Simulation summary

crystal; space group; case; method; theoretical lowest direct bandgap [eV]; experiment
wurtzite AlP; P6_3mc, hexagonal; shear strain of +1.12% between the [11-20] and [0001] directions; WC; 2.324; unstrained AlP (F-43m): smallest direct gap = 3.62 eV (experimental value from Madelung's handbook)
cubic Si3C5; P-43m, cubic; -; B3PW91; 2.865; -